Computed values

Ni3HfO5 (Pc)
functional: r2SCAN+U
volume: 10.4 Å³/atom

orthorhombic Lu4O5 (I2_12_12_1, #24)
functional: r²SCAN
volume: 15.4 Å³/atom

orthorhombic zirconium(III) nitride (ZrN) (Immm, #71), non-spin-polarized
functional: r²SCAN
volume: 12.7 Å³/atom
observed: ZrN (Fm-3m): volume = 11.99 Å³/atom (diffraction)

cubic TiMoFe4 (F-43m, #216)
functional: r²SCAN
volume: 13.1 Å³/atom

monoclinic La2NbO4 (Cm, #8)
functional: r²SCAN
volume: 15.6 Å³/atom

tetragonal AuAlSi2 (P4/nmm, #129)
functional: r²SCAN
volume: 17.4 Å³/atom

hexagonal Cu3Mg2SbO6 (P6_3/mcm, #193)
functional: r2SCAN+U
volume: 11.9 Å³/atom

NiAs-type titanium monoarsenide, non-spin-polarized
functional: r2SCAN+rVV10
volume: 17.5 Å³/atom

triclinic RuCu3Si3 (P1, #1)
functional: r²SCAN
volume: 12.8 Å³/atom

orthorhombic V3Pd5Cu (Imm2, #44)
functional: r²SCAN
volume: 14.1 Å³/atom

trigonal Mn2PdBi2 (P3m1, #156)
functional: r2SCAN+rVV10
volume: 22.6 Å³/atom

monoclinic Mn3ZrS5 (C2/m, #12)
functional: r2SCAN+rVV10
volume: 17.7 Å³/atom

cubic Ta3Fe2Si (Fd-3m, #227)
functional: r²SCAN
volume: 14.5 Å³/atom

tetragonal La3Th2Ga3 (P4/mbm, #127), non-spin-polarized
functional: r²SCAN
volume: 28.8 Å³/atom

tetragonal Th5Co9Si11 (I-4, #82)
functional: r²SCAN
volume: 15.8 Å³/atom

tetragonal VPdCuP2 (P-4m2, #115)
functional: r2SCAN+rVV10
volume: 16.0 Å³/atom